Within DFT (r2SCAN), tetragonal Sn₄Fe (space group P4/mmm) is found to have a volume of 24.2 Å³/atom.
monoclinic NbSbO₄ (space group C2/c) was studied in DFT (r2SCAN), where its volume equals 13.2 Å³/atom. In experiments on NbSbO4 (Pna21), the volume is 13.47 Å³/atom (diffraction).